In the lab, NaMnF4 (P21/c) shows a = 5.736, b = 4.892, c = 5.748 Å (single crystal, single-crystal X-ray diffraction, on the paper's own axes). At the GGA-PBE level, NaMnF$_{4}$ (space group P2$_{1}$/c) (spin polarisation off) shows a cell length a of 5.995 angstrom, a b-axis length of 4.857 angstrom, a cell length c of 5.431 angstrom, a density of 3.393 g/cc and a mean distance to the closest neighbouring atom of 1.952 angstrom.

According to HSE06@PBE, GaAlN2 (space group P3m1) (-1% uniaxial strain along [1-100]) has a theoretical E$_{g}$ (direct) of 4.197 eV.

At the r²SCAN level, ordered Si$_{0.5}$Ge$_{0.5}$ (space group Amm2) shows a volume of 21 Å³ per atom.

At the LDA level, NbWS4 (space group Cm) (remark: doubtful: it includes the strain energy of another functional's geometry) shows a formation energy of -1.2 eV atom⁻¹.

According to PBE+D3(BJ), WMoS$_{2}$Se$_{2}$ (space group P3m1) has a volume of 19 Å³ per atom.

According to GGA-PBEsol, a 2D sheet of ZrPtS$_{4}$ (in-plane uniaxial ε = +2%, ⊥ shortest lattice translation) has a cell length a of 3.578 angstrom, a b-axis length of 5.932 angstrom, a mean distance to the closest neighbouring atom of 2.434 angstrom, a thickness d from the bottommost to the topmost atom of 2.961 angstrom, a shortest Zr nearest-neighbour distance of 2.548 angstrom and a maximum first-shell Zr–neighbour separation r$_{max}$ of 2.567 angstrom.

According to GLLB-SC, ordered GeS$_{0.25}$Se$_{0.75}$ (space group Pm) (remark: doubtful) has a direction-averaged hole mass m$_{h}$ (harmonic mean) of 0.642 m₀.

According to PBE+U, Eu$_{2}$Rh$_{9}$B$_{6}$ (space group P6/mmm) has a net magnetic moment μ of 0.8 μB/atom.

At the PW91 level, ordered Ga$_{0.25}$Al$_{0.75}$S (space group I$\bar{4}$2m) shows a mean density of states in a window of roughly ±0.2 eV centred on E$_{F}$ of 0.069 states/eV per atom.

At the r²SCAN level, InGa$_{4}$Al$_{3}$N$_{8}$ (space group Cm) shows a direction-averaged hole mass m$_{h}$ (harmonic mean) of 0.715 m₀.

As measured, B13N2 (R-3m) at ambient pressure has a volume of 7.00 Å³/atom (297 K, diffraction). At the r²SCAN level, rhombohedral boron subnitride B$_{13}$N$_{2}$ (P = 16 GPa) shows a volume of 7 Å³ per atom.

According to GGA-PBEsol, Zr$_{2}$TiGeO$_{8}$ (space group Cm) (P = 5 GPa) has a volume of 13 Å³ per atom.

According to Stillinger-Weber (force field), ordered Cd$_{0.75}$Zn$_{0.25}$S (space group Cm) has a volume of 23 Å³ per atom.

According to MACE-MPA-0 (machine-learned potential), pyrite IrO$_{2}$ has a longitudinal sound velocity v$_{l}$ (polycrystalline) of 5.885 km s⁻¹, a transverse acoustic velocity v$_{T}$ in polycrystalline form of 3.139 km s⁻¹ and a Debye characteristic temperature from elastic data of 481.7 K.

According to GGA-PBE, SrGa$_{2}$In$_{2}$ (space group Imm2) (remark: doubtful) has a cell length a of 4.592 angstrom.

At the revPBE level, W$_{2}$Ti$_{2}$Si$_{3}$Ge (space group Pmm2) (biaxially strained by -1% in the (010) plane) shows a mean density of states in a window of roughly ±0.2 eV centred on E$_{F}$ of 0.398 states/eV per atom, a strain energy of 2.362 meV per atom and a half-trace of the in-plane stress tensor (compression negative) of -2.683 GPa.

At the GFN1-xTB (tight binding) level, Co$_{2}$Ni$_{3}$Si$_{10}$ (space group R$\bar{3}$m) (biaxially strained by -0.8% in the (0001) plane) shows a strain energy of 1.052 meV per atom and a half-trace of the in-plane stress tensor (compression negative) of -1.375 GPa.

At the GGA-PBEsol level, TaV$_{2}$MoSe$_{6}$ (space group R3) (remark: doubtful: it includes the strain energy of another functional's geometry) shows a formation energy of -0.6 eV atom⁻¹.

According to r²SCAN, CdHgZn$_{2}$Se$_{4}$ (space group P3m1) has a CBM effective mass of 0.08 m₀.

According to PET-OMAD-S (machine-learned potential), CrB-type HfAl (space group Cmcm) (remark: without LO-TO splitting) has a maximum zone-center phonon frequency (no LO-TO splitting) of 390 1/cm.

According to PET-OMat-S (machine-learned potential), Au4AgPdSn2 (space group R3m) has an elastic stiffness c11 of 122.3 GPa, an elastic stiffness c12 of 94.92 GPa, an elastic stiffness c13 of 79.14 GPa, an elastic stiffness c33 of 122.4 GPa and an elastic stiffness c44 of 4.07 GPa.

At the LDA level, H$_{2}$PbCr$_{2}$As$_{2}$O$_{10}$ (space group C2/m) (remark: doubtful: it includes the strain energy of another functional's geometry) shows a formation energy of -1.6 eV atom⁻¹.

At the PBE+U level, NaCoAlF$_{6}$ (space group P321) shows a cell length a of 8.808 angstrom and a cell length c of 4.754 angstrom.

At the PET-OMat-S (machine-learned potential) level, VCuCsN₂ (space group P4̄m2) (remark: without LO-TO splitting) shows a maximum zone-center phonon frequency (no LO-TO splitting) of 520 1/cm.

According to GGA-PBEsol, IrCo$_{2}$NiAl$_{4}$ (space group Pmmm) (biaxially strained by -2.25% in the (001) plane) has a maximum first-shell Co–neighbour separation r$_{max}$ of 2.470 angstrom and a lattice strain Δd/d$_{0}$ of the (001) planes of 3.502 %.

According to GGA-PBEsol, Hf$_{2}$SnSiO$_{8}$ (space group I$\bar{4}$m2) (biaxially strained by +1% in the (001) plane) has a strain energy of 2.471 meV per atom and a half-trace of the in-plane stress tensor (compression negative) of 3.396 GPa.

According to LDA, SbGaB2N4 (space group Amm2) has a mean density of states in a window of roughly ±0.2 eV centred on E$_{F}$ of 0.113 states/eV per atom.

At the PBE+U level, Pd$_{3}$Fe$_{2}$Ge$_{4}$O$_{14}$ (space group P321) shows a largest atomic spin magnetic moment of 4.140 μ_B.

Measurements on unstrained InAs (F-43m) find a highest zone-centre phonon of 214.8 cm⁻¹. According to PBE+D3, zinc-blende InAs (space group F-43m) (+2% biaxial strain in the (001) plane) (remark: without LO-TO splitting) has a maximum zone-center phonon frequency (no LO-TO splitting) of 202 1/cm.

At the PET-OMAD-S (machine-learned potential) level, ordered Sc$_{0.75}$Al$_{0.25}$N (space group Pm) shows a volume of 12 Å³ per atom.

According to PBE+D3(BJ), CuZnAsCl (space group Cm) has a mean bond length between the Cu site and its 4 nearest neighbours of 2.389 angstrom.

According to rigid-ion Morse (force field), ZnSnO$_{3}$ (space group R32) (biaxially strained by -1.2% in the (0001) plane) has a strain energy of 3.238 meV per atom and a half-trace of the in-plane stress tensor (compression negative) of -3.947 GPa.